Calculated properties

PBE run on W (Im-3m) finished: atomic volume = 16.0 Å3/atom [measured: volume = 15.85 Å³/atom (diffraction)]
PET-OMAD-S (machine-learned potential) run on pyrite-type MgTe2 (Pa-3) finished: atomic volume = 28.6 Å3/atom [measured: volume = 28.89 Å³/atom (diffraction)]
EAM (force field) run on intermetallic TiW2 (I4/mmm) finished: atomic volume = 16.4 Å3/atom
PBE run on beta1-Cu3Al (Fm-3m) finished: atomic volume = 12.6 Å3/atom
PBEsol run on rocksalt NaBr, +3% biaxial strain in the (111) plane finished: atomic volume = 26.7 Å3/atom [measured: unstrained NaBr (Fm-3m): volume = 26.65 Å³/atom (305 K, diffraction)]
PET-OMat-S (machine-learned potential) run on rocksalt MgS, -1% biaxial strain in the (001) plane finished: atomic volume = 17.6 Å3/atom [measured: unstrained MgS (Fm-3m): volume = 17.61 Å³/atom (diffraction)]
PBE run on chalcopyrite CuInSe2 (I-42d) finished: atomic volume = 25.3 Å3/atom [measured: volume = 24.26 Å³/atom (diffraction)]
revPBE run on Mg3Sb2 (magnesium antimonide) (P-3m1) finished: atomic volume = 27.7 Å3/atom [measured: volume = 26.18 Å³/atom (diffraction)]
PET-MAD-S 1.6 (machine-learned potential) run on HfNb3N4 (P-6m2) finished: atomic volume = 10.9 Å3/atom
PW91 run on Ti2CS (P63/mmc), +1% biaxial strain in the (0001) plane finished: atomic volume = 12.7 Å3/atom [measured: unstrained Ti2CS (P63/mmc): volume = 12.49 Å³/atom (diffraction)]
PBE+D2 run on cubic BAs (F-43m), -2.4% biaxial strain in the (111) plane finished: atomic volume = 13.0 Å3/atom [measured: unstrained BAs (F-43m): volume = 13.63 Å³/atom (diffraction)]
PBEsol run on Ga2AlP2Sb (I-4m2) finished: atomic volume = 22.8 Å3/atom
r2SCAN run on B1 MgSe, at 6 GPa finished: atomic volume = 18.9 Å3/atom
PET-OMat-S (machine-learned potential) run on InAl2NAs2 (I-4m2), +1% biaxial strain in the (001) plane finished: atomic volume = 19.8 Å3/atom
PBEsol run on B2SbP (P-4m2) finished: atomic volume = 14.5 Å3/atom
PBEsol run on TaNbWC3 (tantalum niobium tungsten carbide) (I4mm) finished: atomic volume = 10.7 Å3/atom
Stillinger-Weber (force field) run on sphalerite-type CdSe, -1.6% biaxial strain in the (001) plane finished: atomic volume = 27.2 Å3/atom [measured: unstrained CdSe (P63mc): volume = 28.05 Å³/atom (diffraction)]
MACE-MPA-0 (machine-learned potential) run on TaGe (tantalum germanide) (P63/mmc) finished: atomic volume = 21.8 Å3/atom
PET-OMAD-S (machine-learned potential) run on intermetallic Ta2PtAl5 (P4/mmm) finished: atomic volume = 15.8 Å3/atom
Tersoff (force field) run on ZnO (zinc oxide) (F-43m), -1.2% uniaxial strain along [110] finished: atomic volume = 11.7 Å3/atom [measured: unstrained ZnO (P63mc): volume = 11.90 Å³/atom (293 K, diffraction)]
PBE run on intermetallic NbRuCo2 (P4/mmm) finished: atomic volume = 13.0 Å3/atom
PBE+D3(BJ) run on Na2Te (sodium telluride) (Fm-3m) finished: atomic volume = 31.0 Å3/atom [measured: volume = 32.42 Å³/atom (diffraction)]
PBE run on Cu, -0.8% biaxial strain in the (001) plane finished: atomic volume = 11.9 Å3/atom [measured: unstrained Cu (Fm-3m): volume = 11.83 Å³/atom (diffraction)]
r2SCAN run on Ta3MoC2 (P3m1) finished: atomic volume = 13.5 Å3/atom
PET-OMAD-S (machine-learned potential) run on tr3-CaSi2 finished: atomic volume = 21.9 Å3/atom [measured: CaSi2 (P-3m1): volume = 22.25 Å³/atom (diffraction)]
r2SCAN run on intermetallic RhPtAl2 (P4/mmm) finished: atomic volume = 13.8 Å3/atom
PBEsol run on delafossite ScCuO2 (R-3m) finished: atomic volume = 12.6 Å3/atom [measured: volume = 12.75 Å³/atom (diffraction)]
LDA run on PdBiSe (P213) finished: atomic volume = 21.5 Å3/atom
PBEsol run on SrSnTe2 (P4/mmm) finished: atomic volume = 33.9 Å3/atom
vdW-DF-cx run on AlB2-type MgB2 (P6/mmm), -0.8% uniaxial strain along [0001] finished: atomic volume = 9.7 Å3/atom [measured: unstrained MgB2 (P6/mmm): volume = 9.68 Å³/atom (diffraction)]
PBEsol run on BaAlGeH (P3m1) finished: atomic volume = 20.7 Å3/atom [measured: volume = 21.32 Å³/atom (300 K, diffraction)]
PBEsol run on intermetallic LaCu2 (P6/mmm), +2.4% uniaxial strain along [0001] finished: atomic volume = 20.0 Å3/atom [measured: unstrained LaCu2 (P6/mmm): volume = 20.81 Å³/atom (diffraction)]